PdTi (No. 123) | AM05 | density of states N(E) averaged over approximately EF ± 0.2 eV: 1.173 states/eV per atom | Fermi-surface average of vF: 3.879 10⁵ m/s
ordered Nb0.75Ta0.25N (No. 187) | LDA | density of states N(E) averaged over approximately EF ± 0.2 eV: 0.195 states/eV per atom
W3Ru (No. 221), with the lattice vectors of W3Ni | WC | density of states N(E) averaged over approximately EF ± 0.2 eV: 0.907 states/eV per atom | Fermi-surface average of vF: 6.332 10⁵ m/s
RuNbN2 (P-6m2), on the lattice of TaNbN2 | GGA-PBEsol | density of states N(E) averaged over approximately EF ± 0.2 eV: 0.912 states/eV per atom | Fermi-surface average of vF: 2.644 10⁵ m/s | orientationally averaged unscreened plasma frequency: 4.353 eV | intraband plasma energy for polarisation parallel to the basal plane: 4.090 eV | c-axis Drude plasma frequency: 4.835 eV | orientationally averaged ρλ figure of merit: 8.560 10⁻¹⁶ Ω m²
hexagonal close-packed elemental lithium | GGA-PBE | density of states N(E) averaged over approximately EF ± 0.2 eV: 0.488 states/eV per atom | Fermi-surface average of vF: 7.644 10⁵ m/s
TaHfC2 (No. 123) | r²SCAN | density of states N(E) averaged over approximately EF ± 0.2 eV: 0.251 states/eV per atom | Fermi-surface average of vF: 8.505 10⁵ m/s | VRH shear modulus G: 214.3 GPa | E_VRH: 516.6 GPa | elastic stiffness coefficient c11: 563.0 GPa | elastic stiffness coefficient c12: 174.0 GPa; vs expt.: TaHfC2 (alloy, Fm-3m): Young's modulus = 523.8 GPa
θ-tantalum(III) nitride | GGA-PBEsol | density of states N(E) averaged over approximately EF ± 0.2 eV: 0.035 states/eV per atom | VRH shear modulus G: 257.3 GPa | E_VRH: 625.3 GPa | elastic stiffness coefficient c11: 675.6 GPa | elastic stiffness coefficient c12: 219.0 GPa | elastic stiffness coefficient c13: 161.7 GPa; vs expt.: TaN (hcp): Young's modulus = 575.6 GPa
ScNi2 (No. 227) | r²SCAN | density of states N(E) averaged over approximately EF ± 0.2 eV: 0.657 states/eV per atom
hexagonal molybdenum monophosphide, under 16 GPa | LDA | density of states N(E) averaged over approximately EF ± 0.2 eV: 0.331 states/eV per atom | Fermi-surface average of vF: 7.105 10⁵ m/s
ZrAgCuAl (No. 99), with the lattice vectors of TiAgCuAl | GGA-PBEsol | density of states N(E) averaged over approximately EF ± 0.2 eV: 0.612 states/eV per atom | Fermi-surface average of vF: 4.639 10⁵ m/s | orientationally averaged unscreened plasma frequency: 5.558 eV | intraband plasma energy for polarisation parallel to the basal plane: 6.062 eV | c-axis Drude plasma frequency: 4.379 eV | orientationally averaged ρλ figure of merit: 9.105 10⁻¹⁶ Ω m²
TiGeSi (No. 43) | revPBE | density of states N(E) averaged over approximately EF ± 0.2 eV: 0.369 states/eV per atom
distrontium nitride (No. 166), with the lattice vectors of Ca2N | GGA-PBE | density of states N(E) averaged over approximately EF ± 0.2 eV: 0.345 states/eV per atom | Fermi-surface average of vF: 4.285 10⁵ m/s
Pd (Fm-3m), at 4 GPa | PBE+SOC | density of states N(E) averaged over approximately EF ± 0.2 eV: 2.033 states/eV per atom | Fermi-surface average of vF: 2.864 10⁵ m/s
LaAuGe (No. 186), -0.8% uniaxial strain parallel to [0001] | r2SCAN+SOC (remark: doubtful) | density of states N(E) averaged over approximately EF ± 0.2 eV: 0.168 states/eV per atom
zirconium trialuminide (No. 221), with the lattice vectors of ZrIr3 | GGA-PBEsol | density of states N(E) averaged over approximately EF ± 0.2 eV: 0.406 states/eV per atom | Fermi-surface average of vF: 7.540 10⁵ m/s | VRH shear modulus G: 100.6 GPa | E_VRH: 250.1 GPa | elastic stiffness coefficient c11: 270.3 GPa | elastic stiffness coefficient c12: 108.0 GPa; vs expt.: unstrained ZrAl3 (I4/mmm): Young's modulus = 200 GPa (295 K, Berkovich nanoindentation)
β-brass (CuZn) (Pm-3m), +2% biaxial strain in the (111) plane | r²SCAN | density of states N(E) averaged over approximately EF ± 0.2 eV: 0.237 states/eV per atom | Fermi-surface average of vF: 13.43 10⁵ m/s | orientationally averaged unscreened plasma frequency: 9.866 eV | intraband plasma energy for polarisation parallel to the basal plane: 9.841 eV | c-axis Drude plasma frequency: 9.916 eV | orientationally averaged ρλ figure of merit: 7.125 10⁻¹⁶ Ω m²